DFT results

Crystal	Symmetry	Functional	Longitudinal speed of sound in a polycrystal [km/s]	Transverse speed of sound in a polycrystal [km/s]	Elastic Debye temperature [K]	lab value
zinc-blende HgSe	F-43m	CHGNet 0.3.0 (machine-learned potential)	2.520	0.533	57.85	Debye temperature 151 K (from elastic constants, 10 MHz pulse-echo elastic constants)